BaY2PdO5 (P4/mbm): theory against experiment

Volume: calculated: HSEsol 13.38 Å³/atom; r2SCAN 13.86 Å³/atom; HSE06 13.75 Å³/atom; PBE 14.13 Å³/atom; r2SCAN+rVV10 13.72 Å³/atom | experiment: 13.78 Å³/atom (diffraction)